BaCO3 (R3m), +0.5% biaxial strain in the (0001) plane by OFR2 → V/N 14 Å3/atom [expt.: unstrained BaCO3 (Pnma): volume 15.19 Å³/atom (diffraction)]
CsLaTe2 (R3m), +1.2% uniaxial strain along [11-20] by HSE → V/N 44 Å3/atom